[PET-MAD-S 1.6 (machine-learned potential)] MoZrGeSi3 (Amm2) (remark: without LO-TO splitting): ω_max(Γ) = 324 cm⁻¹
[PET-OMat-S (machine-learned potential)] t-hafnium oxide, +3% shear deformation between [001] and [100] (remark: without LO-TO splitting): ω_max(Γ) = 661 cm⁻¹ [observed: unstrained HfO2 (monoclinic, P21/c): highest zone-centre phonon 774 cm⁻¹ (highest Raman-active mode, Raman spectroscopy)]
[PBEsol] IrO2 (iridium oxide) (P4_2/mnm), uniaxial strain ∥ [001]: -1% (remark: without LO-TO splitting): ω_max(Γ) = 752 cm⁻¹ [observed: unstrained IrO2 (rutile, P42/mnm): highest zone-centre phonon 752 cm⁻¹ (A1g, highest of Raman-active modes only, Raman scattering)]
[GFN1-xTB (tight binding)] ordered Si0.5Ge0.5 (Amm2), (100)-plane biaxial strain: +2.4% (remark: without LO-TO splitting): ω_max(Γ) = 363 cm⁻¹ [observed: Si0.5Ge0.5 (diamond-type random alloy, Fd-3m): highest zone-centre phonon 490 cm⁻¹ (film, 300 K, Raman scattering)]
[PBEsol] WS2 (tungsten disulfide), freestanding sheet, biaxial in-plane strain ε = +1.5% (remark: without LO-TO splitting): ω_max(Γ) = 431 cm⁻¹
[PBEsol] anatase-type tin dioxide (remark: without LO-TO splitting): ω_max(Γ) = 722 cm⁻¹ [observed: SnO2 (P42/mnm): highest zone-centre phonon 781 cm⁻¹ (Raman)]
[PBE] NbHfC2 (P4/mmm), (100)-plane biaxial strain: +1.6% (remark: without LO-TO splitting): ω_max(Γ) = 575 cm⁻¹
[PET-MAD-S 1.6+D3(BJ) (machine-learned potential)] trigonal selenium (remark: without LO-TO splitting): ω_max(Γ) = 222 cm⁻¹ [observed: highest zone-centre phonon 233 cm⁻¹ (trigonal, vibrational spectroscopy)]
[PET-OMat-S (machine-learned potential)] NiAs-type SnCu (P63/mmc) (remark: without LO-TO splitting): ω_max(Γ) = 208 cm⁻¹
[PBE] ordered Mg0.5Cd0.5S0.5Se0.5 (P3m1), (10-10)-plane biaxial strain: -1.2% (remark: without LO-TO splitting): ω_max(Γ) = 299 cm⁻¹
[PBE] ordered Hf0.5Ti0.5S2 (P-4m2) (remark: without LO-TO splitting): ω_max(Γ) = 375 cm⁻¹
[PW91] ordered Na0.5Li0.5CuSe (P4mm), uniaxial strain ∥ [001]: +3% (remark: without LO-TO splitting): ω_max(Γ) = 208 cm⁻¹
[r2SCAN] ordered Hg0.5Mg0.5Se0.5Te0.5 (Pmm2) (remark: without LO-TO splitting): ω_max(Γ) = 273 cm⁻¹
[MACE-MPA-0 (machine-learned potential)] CoGeTe2 (C2/m) (remark: without LO-TO splitting): ω_max(Γ) = 169 cm⁻¹
[TPSS] Ge3S2Se (I4/mmm) (remark: without LO-TO splitting): ω_max(Γ) = 187 cm⁻¹
[PBEsol] NbZrBaKO6 (F-43m), +1.6% (001) biaxial strain, out-of-plane dimension fixed (remark: without LO-TO splitting): ω_max(Γ) = 798 cm⁻¹